DFT results

## CdSnGe$_{2}$O$_{7}$ (C2, #5)
HSE06@PBE results
calculated electronic band gap: 3.62 eV

## HfTe$_{2}$ (P-3m1, #164)
r2SCAN+rVV10 results
lowest zone-centre optic mode frequency (negative when imaginary): 94.43 cm^-1

## β-Zn$_{2}$P$_{2}$O$_{7}$
DFT-PBE results
density ρ: 4.082 g/cm^3
mean NN distance: 1.640 Å
a-axis length: 6.691 Å
cell length b: 8.389 Å
c-axis length: 4.580 Å
conventional-cell β: 105.3 °
measured: Zn2P2O7 (α, C2/c): density 4.13 g/cm³ (single crystal, X-ray density, X-ray diffraction)

## NbV$_{2}$MoSe$_{6}$ (R3, #146)
PW91 results
remark: doubtful
electronic density of states near the Fermi level (within about 0.2 eV): 0.692 states/eV per atom
DOS spin polarization near E$_{F}$: 16.46 %
maximum local spin moment: 1.493 μ_B

## TaNbO$_{5}$ (P2/m, #10)
DFT-PBEsol results
E$_{form}$: -2.75 eV per atom

## Al$_{3}$As$_{2}$Sb (I-4m2, #119)
DFT (LDA) results
remark: doubtful
effective mass of electrons: 0.35 m_e

## Fe (Im-3m, #229), spins ferromagnetic
rSCAN results
electronic density of states near the Fermi level (within about 0.4 eV): 0.608 states/eV per atom
DOS spin polarization near E$_{F}$: -58.61 %
maximum local spin moment: 2.737 μ_B
measured: Fe (Im-3m): ordered moment 2.2 μB (for Fe, neutron scattering)

## YScInN3 (P3m1)
AM05 results
remark: doubtful
hole effective mass (harmonic mean over directions): 0.537 m_e

## VSSe (P3m1, #156), on the lattice of NbSSe
PBE+D3(BJ) results
calculated electronic band gap: 0.00 eV

## SrCuSb (P6$_{3}$/mmc, #194), +1% biaxial strain in the (0001) plane
vdW-DF2 results
volume per atom: 29.3 Å³ per atom

## La$_{2}$NiSnO$_{6}$ (P2$_{1}$/c, #14), spins ferromagnetic
PBE0 results
net magnetization: 0.20 Bohr magnetons per atom

## TaMo (I4$_{1}$/amd, #141)
TPSS results
remark: doubtful: it includes the strain energy of another functional's geometry
relative energy E$_{rel}$ (reference: Cmmm ordering): 6.381 meV/atom